Simulation summary

PET-OMat-S (machine-learned potential) predicts that NiPTi4 (space group No. 124) (-0.75% biaxial strain in the (100) plane) has an E_strained − E_unstrained of 1.042 meV/atom and a mean in-plane stress (negative in compression) of -1.515 GPa.
Experiment gives Ge3N4 (phase not stated) a formation enthalpy of -65.3 kJ/mol (298 K). PW91 gives cubic spinel germanium(IV) nitride a formation energy per atom of 0.07 eV/atom.
PET-OMat-S (machine-learned potential) gives CuInPbPt (space group No. 216) a C11 of 91.34 GPa, a C12 of 83.37 GPa and a C44 of -4.46 GPa.
PBEsol predicts that LaLi6Sc (space group No. 166) has a density of 2.084 g/cc, an average nearest-neighbour interatomic distance of 2.881 Å, a lattice constant a of 5.084 Å, a lattice constant c of 24.08 Å and an average distance from the La site to its 8 nearest neighbors of 3.142 Å.
As measured, AgMg (Pm-3m) at ambient pressure has a melting point of 1093 K. PBEsol gives beta′-AgMg (at 2 GPa) an electronic DOS in a window of about ±0.2 eV centered on the Fermi energy of 0.270 states/eV per atom, a Fermi-surface average of v_F of 13.32 10⁵ m/s and a melting point of 1228 K.
In the lab, Mo3Si (Pm-3n) shows a Debye temperature of 450 K. PET-OMat-S (machine-learned potential) predicts that Cr3Si-type trimolybdenum silicide has a v_L (polycrystal) of 6.877 km s⁻¹, a speed of sound (shear waves, polycrystal) of 3.877 km s⁻¹ and a Debye temperature from elastic constants of 523.6 K.
LDA predicts that cubic perovskite cesium manganese trifluoride (remark: not the ground state) has a calculated energy gap of 1.05 eV.
optB86b-vdW predicts that hexagonal vanadium disilicide (remark: doubtful: it includes the strain energy of another functional's geometry) has a ΔE relative to P6422 of 0.01 meV/atom.
Experimentally, CsF (Fm-3m) has a volume of 27.11 Å³/atom (diffraction). rSCAN predicts that rocksalt cesium fluoride (space group No. 225) has a V/N of 27.1 Å³/atom.
PET-OMat-S (machine-learned potential) predicts that Ga8GdRu4 (space group No. 139) (+1.5% biaxial strain in the (001) plane) has a V/N of 16.5 Å³/atom.
HSE06 gives a 2D sheet of ordered InSe0.5S0.5 a calculated lowest direct bandgap of 2.806 eV.
PBE predicts that ψ-Au3In2 (-0.5% uniaxial strain along [11-20]) has an average transverse strain of 0.255 %.